r²SCAN predicts that Au2Cd3 (space group P-3m1) has a B$_0$ of 85 GPa.
HSE predicts that monoclinic Dy$_2$O$_3$ (space group C2/m, No. 12) (remark: 4f levels left out) has a computed smallest direct band-gap energy E$_g$,dir of 5.76 eV and a computed band-gap energy (incl. SOC) of 5.54 eV. Measurements on Dy2O3 (Ia-3) find a band gap of 5.0 eV and a band gap of 4.9 eV (optical edge).
r2SCAN+U predicts that Ba7BiTi20O36 (space group P1) (remark: the magnetic order is undecided) has a maximum local magnetic moment of 0.69 Bohr magnetons and a magnetisation μ$_{0M}$ of 0.01 T.
r²SCAN gives Sb$_3$AsSe$_6$ (space group R3, No. 146) a cell volume per atom of 34.2 Å³/atom.
r²SCAN predicts that NaPO$_3$ (space group P$\bar{1}$, No. 2) has a cell volume per atom of 12.6 Å³/atom. Measurements on NaPO3 (P21/c) find a volume of 13.12 Å³/atom (diffraction).
HSE gives tapiolite-(Mn) (MnTa$_2$O$_6$) a computed smallest direct band-gap energy E$_g$,dir of 3.12 eV.
r²SCAN gives Ta$_4$Co$_4$Si$_7$ (space group I4/mmm, No. 139) a crystal elongation from the Wulff construction of 1, a flatness of the Wulff construction of 1, a percentage of total facet area from the dominant form in the equilibrium morphology of 28 %, an average surface energy of the equilibrium crystal shape of 2.38 J m-2, an energy of formation of a 5 nm nanocrystal of -0.348 eV/atom and an equilibrium crystal shape (ECS) sphericity Ψ of 0.97.
r²SCAN gives Cs$_6$OCl$_4$ (space group R$\bar{3}$c, No. 167) a magnetic moment of 0.00 Bohr magnetons per atom.
r²SCAN predicts that a dilute solid solution of yttrium in YSc$_7$B$_{16}$ (space group P6/mmm, No. 191) has a dissolution energy of the dopant of -1.38 eV, a dopant ΔH$_{sol}$ at saturation of 0.46 eV and a volume change per dopant atom of 6.5 Å³.
r2SCAN+D4 gives SbTe (space group P$\bar{3}$m1, No. 164) a rigidity modulus of 20 GPa and an E of 49 GPa.
r²SCAN gives a (20$\bar{2}$1)-oriented ErPt$_5$ surface (space group P6/mmm, No. 191) a surface energy of 1.60 J m-2.
r²SCAN predicts that Mg$_7$NiIn$_8$F$_{40}$ (space group P$\bar{1}$, No. 2) (remark: the magnetic order is undecided) has a magnetic moment of 0.04 Bohr magnetons per atom.
r²SCAN gives the (102) surface of Cu3GeS4 (space group I-42m) a WF of 5.47 eV.
r²SCAN predicts that a (001)-oriented LiCd$_2$InS$_4$ surface (space group I$\bar{4}$2m, No. 121) has a surface energy of 0.66 J m-2.
r2SCAN+U+rVV10 predicts that AgAlO2 (space group P63/mmc) has a formation energy from the elements of -2.25 eV/atom.
r2SCAN+rVV10 gives gamma-TiAl (space group P4/mmm) (remark: the magnetic order is undecided) a maximum local magnetic moment of 0.31 Bohr magnetons, a magnetisation μ$_{0M}$ of 0.00 T, a Fermi-level spin polarization magnitude of 0.00 % and a magnetic energy difference ΔE = E$_{other}$ − E$_{FM}$ (lowest-energy other order) of -0.7 meV per magnetic atom.
r2SCANh predicts that CaAg$_8$Zn$_{15}$Ga$_8$S$_{32}$ (space group I$\bar{4}$, No. 82) has a computed band-gap energy (incl. SOC) of 2.71 eV, a D$_{calc}$ of 4.32 g/cm³ and an E$_{hull}$ (compound itself excluded from the hull) of 23 meV per atom.
r²SCAN gives a (311)-oriented Ta$_2$NiSi$_2$ surface (space group C2/m, No. 12) (nonmagnetic calculation) a WF of 4.36 eV.
r²SCAN predicts that a (210)-oriented Ca$_2$In surface (space group Pnma, No. 62) has a WF of 3.09 eV.
r²SCAN gives LiAg$_2$PS$_4$ (space group I$\bar{4}$2m, No. 121) a D$_{calc}$ of 3.72 g/cm³, an E$_{hull}$ (compound itself excluded from the hull) of 22 meV per atom and an atomization energy per atom of 3.33 eV/atom.
r2SCAN+rVV10 predicts that CaIn2Bi (space group P4/mmm) has a computed band gap of 0.00 eV.
r2SCAN+rVV10 predicts that a (010)-oriented Au$_3$Pb$_2$ surface (space group Fdd2, No. 43) has a WF of 4.18 eV.
r²SCAN predicts that the (151) surface of Mg2Rh3Sn (space group Cmmm) has a WF of 4.31 eV.
PBEsol+U+V (U and V by linear response) predicts that BiNi$_2$InO$_6$ (space group R3, No. 146) (element: Ni) has a maximum atomic moment m$_{max}$ within PBEsol+U+V of 1.68 Bohr magnetons.
r²SCAN gives Nb5Re (space group Cmmm) a magnetic moment of 0.00 Bohr magnetons per atom.
the study of a defect (r2SCAN+rVV10, against HSE06's band edges) predicts that interstitial chlorine (Cl$_{i}$) in MgHgZn$_2$Se$_4$ (space group I$\bar{4}$2m, No. 121) has a ΔE$_f$ of the defect at midgap under optimal growth conditions for its formation of 2.13 eV and an interstitial formation energy at mid-gap (elemental reference) of 0.23 eV.
r²SCAN predicts that Ba$_{24}$Cr$_7$O$_{44}$(SeO$_4$) (space group Cm, No. 8) has a cell volume per atom of 20.3 Å³/atom.
r2SCAN+rVV10 gives Mg$_2$Pt$_3$In (space group Cmmm, No. 65) a magnetic moment of 0.00 Bohr magnetons per atom.
r2SCAN+U+rVV10 gives Ba$_2$CuScO$_4$ (space group P4/mmm, No. 123) a formation energy from the elements of -2.88 eV/atom.
r²SCAN predicts that the (010) surface of Sc6Ni5Ru (space group Cmmm) has a r²SCAN adsorption energy E$_{ads}$ of molecularly adsorbed H$_2$S of -0.77 eV.
r²SCAN gives Ta$_3$VCr$_7$Al (space group P3m1, No. 156) a B$_0$ of 234 GPa.
r²SCAN gives BaGd2Si3O10 (space group P21/m) a B$_0$ of 92 GPa.